PET-MAD-S 1.6 (machine-learned potential) predicts that cubic Na₂YAuCl₆ (Fm-3m, No. 225) has a volume per atom of 29.8 Å^3/atom. PET-MAD-S 1.6 (machine-learned potential) predicts that cubic K₂SnBr₆ (Fm-3m, No. 225) has a volume per atom of 33.0 Å^3/atom. LDA predicts that monoclinic Ge₄SSe₂Te (Pm, No. 6) has a calculated band gap of 0.49 eV. PBE gives orthorhombic HfTa (Cmmm, No. 65) a volume per atom of 20.1 Å^3/atom. rSCAN predicts that trigonal HgMn₃Te₄ (P-3m1, No. 164) (ferromagnetic order) has a magnetization M of 1.52 μ_B/atom. PBEsol gives orthorhombic MnFeNi (Imm2, No. 44) (under biaxial strain of -2.4% in the (001) plane) (remark: doubtful) an avg. Fermi velocity vF of 2.186 10⁵ m/s, an energy relative to the unstrained structure of 23.58 meV per atom and an average in-plane stress (σxx + σyy)/2 (tensile > 0) of -16.04 GPa. PBE+D3(BJ) predicts that monoclinic WTiMo₂Te₈ (Pm, No. 6) (under biaxial strain of +4.5% in the (010) plane) has a volume per atom of 25.6 Å^3/atom. PBEsol gives tetragonal Li₄NaF₅ (I4/mmm, No. 139) (applied [001]–[100] shear of +3.38%) a conduction-band effective mass of 0.83 mₑ. PET-MAD-S 1.6 (machine-learned potential) predicts that hexagonal CsMgCl₃ (P6₃/mmc, No. 194) (under uniaxial strain of +0.75% in the [0001] direction) has an energy relative to the unstrained structure of 0.278 meV per atom and a uniaxial stress (+ tensile, − compressive) of 0.427 GPa. PBEsol gives hexagonal Nb₄VC₂N₃ (P-6m2, No. 187) (under uniaxial strain of -1.5% in the [11-20] direction) a D(E) averaged from about 0.2 eV below to about 0.2 eV above EF of 0.483 states/eV per atom, an energy relative to the unstrained structure of 3.520 meV per atom and a uniaxial stress (+ tensile, − compressive) of -7.052 GPa. PBEsol gives delta′-NbN (P6₃/mmc, No. 194) (initially NiAs-type) a D(E) averaged from about 0.2 eV below to about 0.2 eV above EF of 0.296 states/eV per atom, an avg. Fermi velocity vF of 4.730 10⁵ m/s and an energy relative to the WC-type phase of 153.5 meV per atom. PBEsol gives face-centered cubic Pt (pressurized to 8 GPa) a volume per atom of 14.6 Å^3/atom. When Pt (Fm-3m) at ambient pressure is measured, the volume is 15.08 Å³/atom (diffraction).